DFT results

Crystal, Space group, System, Method, Remark, Result, measured
CsVCl6, "F-43m, cubic", "(110) surface plane, slab thickness = 7.1 Å", PBEsol, -, ionization potential 7.09 eV, -
FeRh4Si2, R-3m, "(0001) surface, 6.6 Å film", SOGGA, -, theoretical bandgap energy 0.00 eV, -
La2VIr4Si3, "P-4m2, tetragonal", "neutral Va_Ir center (site 2 of 3), 30-site supercell", PBEsol+DMFT, -, max. long-lived d moment (PM state) 0.594 μB; largest instantaneous d-electron local moment 1.884 μB, -
YPd9In2, "P4/mmm, tetragonal", -, r2SCAN, -, a-axis lattice constant 4.043 Å; lattice parameter c 12.04 Å, -
Mg3NiIn3Ge2, "P-62m, hexagonal", -, OFR2, doubtful: it includes the strain energy of another functional's geometry, heat of formation -0.12 eV/atom, -
rhombohedral molybdenum diboride, -, "Pb_Mo center, 1 of 8 replaced", mBEEF, doubtful: it includes the strain energy of another functional's geometry, substitution energy E_sub 7.07 eV, -
BaRhPtIn2, "P4/nmm, tetragonal", "(100) surface plane, slab thickness = 4.6 Å", HSE06, -, mean density of states in a window of roughly ±0.2 eV centred on E_F 0.389 states/eV per atom, -
BiAlO3, "P4mm, tetragonal", -, HSE06, -, a-axis lattice constant 3.612 Å; lattice parameter c 4.519 Å, -
Hf3AlN2, "P63/mmc, hexagonal", "neutral Al_Hf center (6-fold site), 48-site supercell", r2SCAN, -, average displacement of first-nearest-neighbor atoms away from the defect site -0.114 Å; max. displacement of host atoms 0.114 Å, -
ZrIrSi, "Pnma, orthorhombic", "(100) surface plane, slab thickness = 9.8 Å", vdW-DF2, -, theoretical bandgap energy 0.00 eV, "bulk ZrIrSi (Pnma): band gap 0 eV (a metal, no gap)"
changchengite (IrBiS), -, -, MN15, -, theoretical bandgap energy 3.16 eV, -
Zn3Ga2Ge3N8, "P-4, tetragonal", "neutral v_Ga center (site 1 of 2), 32-site supercell", r²SCAN+D3(BJ), -, theoretical largest gap near E_F 0.262 eV; theoretical HOMO-LUMO gap 0.000 eV, -